Calculated properties

InAl$_5$As$_6$ (100) (C2, No. 5), 6.1 Å film by DFT (PBEsol) → E$_{vac}$ − E$_{VBM}$ 5.44 eV
ZrTaNi4 (F-43m) by DFT (PBEsol) → V/N 13.0 Å3/atom
ordered GeS$_{0.125}$Se$_{0.375}$Te$_{0.5}$ (Pm, No. 6), As replacing Te (As$_{\mathrm{Te}}$) (site 4 of 4), 1 in 8 by HSE06 hybrid DFT → calculated widest band gap in the vicinity of the Fermi level 0.575 eV, calculated occupied-unoccupied gap 0.000 eV
RuCo2Ni3Al6 (P2/m), (100) surface, 18.1 Å film by BLYP (remark: doubtful: it includes the strain energy of another functional's geometry) → E$_{surf}$ 1.33 J m⁻²
PdIn$_2$ (100) (I4/mcm, No. 140), 13.1 Å film by WC → calculated E$_g$ 0.00 eV
Ag2HgO4 (I41/a) by HSE12 → calculated E$_g$ 2.26 eV
CuS$_2$ (R$\bar{3}$m, No. 166) by PET-OMAD-S (machine-learned potential) → V/N 16.7 Å3/atom [experiment: CuS2 (P21): volume 15.46 Å³/atom (293 K, diffraction)]
VRe$_2$O$_8$ (P$\bar{3}$m1, No. 164) by vdW-DF2 → calculated E$_g$ 0.00 eV